First-principles data

[PBE0@PBE] alpha-BeCl2 in Ibam: calculated E_g = 8.61 eV
[DFT-PBEsol] Ir2Cu3Al3 in P-6m2: enthalpy of formation = -0.30 eV/atom
[DFT-PBE] zinc-blende TaC: DOS near E_F (about ±0.2 eV) = 0.361 states/eV per atom, average Fermi velocity = 6.927 10⁵ m/s, shear modulus (VRH average) = 80.93 GPa, E_Hill = 216.8 GPa, c11 = 324.4 GPa, c12 = 175.7 GPa; vs measured: TaC (B1, Fm-3m): shear modulus 220 GPa (300 K); TaC (face-centered cubic, Fm-3m): Young's modulus 537 GPa
[DFT-PBEsol] ordered Si₀.₅Ge₀.₅ in P3m1, No. 156, (0001) in-plane biaxial strain of +3.6%: volume per atom = 22.7 Å3/atom
[DFT (LDA)] InN in F4̄3m, No. 216, (001) in-plane biaxial strain of -4.5% (remark: without LO-TO splitting): top zone-centre optical mode = 526 cm⁻¹; vs measured: InN (F-43m): highest zone-centre phonon 457 cm⁻¹ (film, Raman scattering)
[DFT-PBE] Ni₃Sn₄ in C2/m, No. 12, (010) plane strained biaxially by +1.6%, remaining dimensions unchanged: DOS near E_F (about ±0.2 eV) = 0.482 states/eV per atom, elastic strain energy = 6.133 meV per atom, average of the two in-plane principal stresses (tension taken as positive) = 3.058 GPa
[PBE+D3(BJ)] Li2TiWF12 in R-3m, -3% biaxial strain in the (0001) plane (remark: doubtful): m_e* = 6.44 m_0
[DFT-PBEsol] Fe5Co3 in C2/m, +1.2% biaxial strain in the (001) plane: magnetic moment = 2.24 μB per atom
[DFT-PBE] InGaPAs in P4̄m2, No. 115, (110) in-plane biaxial strain of -3.6%: calculated direct gap E_g,dir = 0.284 eV
[DFT (LDA)] MnAu in Pm3̄m, No. 221: volume per atom = 15.0 Å3/atom
[DFT-PBE] CuAuO₂ in R3̄m, No. 166, external pressure of 8 GPa (remark: doubtful): DOS near E_F (about ±0.2 eV) = 0.740 states/eV per atom
[PET-MAD-S 1.6 (machine-learned potential)] C15 CaPd2 in Fd-3m: enthalpy of formation = -0.71 eV/atom
[DFT-PBE] Ba2LaCu3O7 in Pmmm, -1% uniaxial strain along [001]: volume per atom = 14.2 Å3/atom
[MS2] ordered Hf₀.₅Zr₀.₅S₂, free-standing 2D crystal: E_vac − E_CBM = 5.18 eV
[DFT (r2SCAN)] CrMoO₆, free-standing 2D crystal, in-plane ε_xx = ε_yy = -0.5%: hole conductivity effective mass (directional harmonic mean) = 1.142 m_0
[PET-OMat-S (machine-learned potential)] NbN in I41md: c44 = 189.6 GPa, ν_H = 0.232, polycrystalline longitudinal sound velocity = 8.550 km/s, polycrystalline transverse sound velocity = 5.049 km/s, θ_D from the mean sound velocity = 746.1 K; vs measured: NbN (hexagonal epsilon-NbN, P63/mmc): Poisson's ratio 0.272 (ceramic, 300 K, ultrasonic interferometry), longitudinal speed of sound 8.77 km/s (ceramic, 300 K, ultrasonic interferometry), transverse speed of sound 4.91 km/s (ceramic, 300 K, ultrasonic interferometry), Debye temperature 738 K (ceramic, 300 K, from elastic constants, ultrasonic interferometry)